Simulation summary

## Rb2MnSe2 [Ibam]
r²SCAN results
remark: not the ground state
lattice constant a: 7.304 Å
lattice constant b: 13.80 Å
lattice constant c: 6.657 Å
measured: a = 7.352, b = 13.711, c = 6.574 Å (diffraction, on the paper's own axes)

## Ge2 Hf1 Nb1 Pt2 [#31]
MACE-MPA-0 (machine-learned potential) results
shear modulus (Hill average): 73.18 GPa
Young's modulus (Hill average): 196.2 GPa
highest zone-centre vibration of the computed cell: 225.1 cm⁻¹
energy of mixing from HfPtGe and NbPtGe in the Pnma structure: 2.714 meV/atom
Poisson's ratio (Hill average): 0.340
longitudinal speed of sound in a polycrystal: 4.724 km/s

## Cu5 Pd3 Sn3 [#8]
r²SCAN results
density: 9.955 g/cm³
mean distance to the nearest neighbour: 2.703 Å
lattice constant a: 8.880 Å
lattice constant b: 3.818 Å
lattice constant c: 10.05 Å
β of the conventional cell: 103.6 °

## Al4 Au3 Sn1 Y2 [#21], Hg atom occupying an Al lattice site (Hg_Al) (site 1 of 3), substituted fraction x = 1/12
BEEF-vdW results
remark: doubtful: it includes the strain energy of another functional's geometry
substitution energy: 1.6 eV